Simulation summary

## CuIn₅Te₈ (P4̄, tetragonal)
r²SCAN+rVV10 results
crystal density: 5.81 g/cc
signed distance to the hull of all other phases (positive above): 8 meV/atom
E_coh: 3.07 eV atom⁻¹

## cubic Laves phase Fe₂Hf
r2SCAN results
maximum local magnetic moment: 2.45 μB
μ0M: 0.99 T
magnitude of the spin polarization at the Fermi level: 3 %
magnetic energy difference ΔE = E_other − EFM (lowest-energy other order): 173 meV per magnetic atom
measured: saturation moment per atom 0.973 μB (MgCu2 type)

## L10 FeNi
r2SCAN results
maximum local magnetic moment: 2.95 μB
μ0M: 1.84 T
magnitude of the spin polarization at the Fermi level: 55 %
magnetic energy difference ΔE = E_other − EFM (lowest-energy other order): 136 meV per magnetic atom
measured: FeNi (alloy, Fm-3m): ordered moment 2.6 μB (for Fe, neutron diffuse scattering); FeNi (Fm-3m): saturation magnetisation 1.596 T (298 K)

## MgSiTeO6 (P-31c)
r2SCAN results
magnetic moment per atom: 0.00 μB/atom

## B₄GdTa (P6/mmm, hexagonal)
r2SCAN results
formation energy from the elements: -0.75 eV atom⁻¹

## SrGeSe2 (Pmc21)
AMSET without the carriers' screening of phonons (r²SCAN's bands fitted to HSE06's, with spin-orbit coupling) results
polar optical phonon (POP) fraction of intrinsic electron scattering at 600 K: 96 %
best-to-worst-axis S²σ ratio at 600 K from AMSET, at the electron concentration that maximizes the best-axis S²σ: 3.6
n-type PF_max at 600 K (AMSET, best axis): 7.7 μW/(cm K²)
n-type electrical conductivity from AMSET at a carrier density of 10¹⁹ cm⁻³ and T = 600 K: 53 S/cm
μn from AMSET at 600 K and 10¹⁹ electrons/cm³: 33 cm²/(V s)

## La₂Te (Pnma, orthorhombic), wavelength: 633, thickness: 10
PBEsol results
smallest principal plasma frequency ħω_p: 0.98 eV
ratio of the second-largest to the largest principal plasma energy: 0.74
reflectivity R(λ = 633 nm): 60 %
plasmonic FOM (−Re ε/Im ε) at 633 nm: 0.75
L*: 73
a* (CIE 1976 L*a*b*): 10

## rock-salt HfN (Fm-3m)
r2SCAN results
reflectance difference between polarizations at 532 nm: 0 points